We ran PBE on Co2Pd11Al5 in C2/m and found that its magnetic moment is 0.16 μB/atom. We ran PET-MAD-S 1.6 (machine-learned potential) on TiTaPtZn in P4mm and found that its formation energy is -0.34 eV/atom. We ran LDA on AsNb4P3 in C2 (-3% (001) biaxial strain, out-of-plane dimension fixed) and found that its mean in-plane stress, positive in tension is -17.93 GPa. We ran PBEsol on Co2O4PdPt in C2/m and found that its formation energy is -0.94 eV/atom. When MoSi6W2 in C222 ((100) in-plane biaxial strain of +1%) is calculated with PBEsol, the volume is 13.5 Å³/atom. When GeScGaSe4 in I-4m2 is calculated with PBE, the density is 5.149 g/cm³, the mean distance to the nearest neighbour is 2.690 Å, the lattice constant a is 5.458 Å, the lattice constant c is 10.89 Å and the mean distance from the Sc site to its 6 nearest neighbours is 2.718 Å. When alpha-N4Si3 in P31c (+2.4% (10-10) biaxial strain, out-of-plane dimension fixed) is calculated with HSE06@PBE, the computed band gap is 5.86 eV. Experimentally, unstrained N4Si3 (P31c) has an optical gap of 5.6 eV (powder, diffuse reflectance edge). We ran PBEsol on AlAuNi2Sb2 in R3m ((0001) in-plane biaxial strain of -3.6%) and found that its volume is 17.1 Å³/atom. When K2La2O10Ti3 in I4/mmm is calculated with r2SCAN, the computed band gap is 2.48 eV. As measured, it has a band gap of 3.5 eV. When SnGeO4 in Pmn21 is calculated with HSE06@PBE, the computed band gap is 2.79 eV. We ran r2SCAN on Ba2GaNbO6 in Pmm2 (remark: doubtful: it includes the strain energy of another functional's geometry) and found that its formation energy is -2.90 eV/atom. We ran PBE on C2CdSnTi4 in P-6m2 and found that its volume is 15.1 Å³/atom. We ran PW91 on Cd2O7Sb2 in C2/m (remark: doubtful: it includes the strain energy of another functional's geometry) and found that its formation energy is -1.28 eV/atom. When TaW2Mo in P2/m (+2.25% biaxial strain in the (001) plane) is calculated with rSCAN, the computed band gap is 0.00 eV. When SrGa2As2 in P21/c is calculated with PBEsol, the mean distance from the Sr site to its 8 nearest neighbours is 3.246 Å. When CeMg2Si2-type As2BaPd2 is calculated with PET-OMat-S (machine-learned potential) (remark: doubtful: it relaxed to a cell whose proportions differ from the given one's by over 8%), the volume is 22.8 Å³/atom. We ran PBEsol on AsMgPZn2 in P3m1 and found that its bulk modulus is 74 GPa. We ran PBEsol on NbTi in Pmmn (remark: doubtful) and found that its mean Fermi velocity is 3.138 10⁵ m/s. When Cd7MgS6Se2 in P3m1 is calculated with PET-MAD-S 1.6 (machine-learned potential), the shear modulus (Hill average) is 15.49 GPa, the Young's modulus (Hill average) is 42.63 GPa, the elastic constant C11 is 79.55 GPa, the elastic constant C12 is 50.12 GPa, the elastic constant C13 is 41.90 GPa and the elastic constant C33 is 87.74 GPa. We ran PBE on HgPb4Pt in I422 and found that its volume is 27.0 Å³/atom. When ZrCrN2 in P-6m2 is calculated with LAK (remark: doubtful), the density of states within about 0.2 eV of the Fermi level is 0.329 states/eV per atom. When Co2Fe2NiPd3 in P2/m is calculated with WC, the density of states within about 0.2 eV of the Fermi level is 0.912 states/eV per atom, the spin polarisation near the Fermi level is -68.89 % and the largest spin moment on one atom is 2.965 μB. We ran PBE on CoPRe in Pnma and found that its volume is 11.9 Å³/atom. We ran PET-MAD-S 1.6+D3(BJ) (machine-learned potential) on Al3GaN4 in Pm and found that its volume is 10.6 Å³/atom.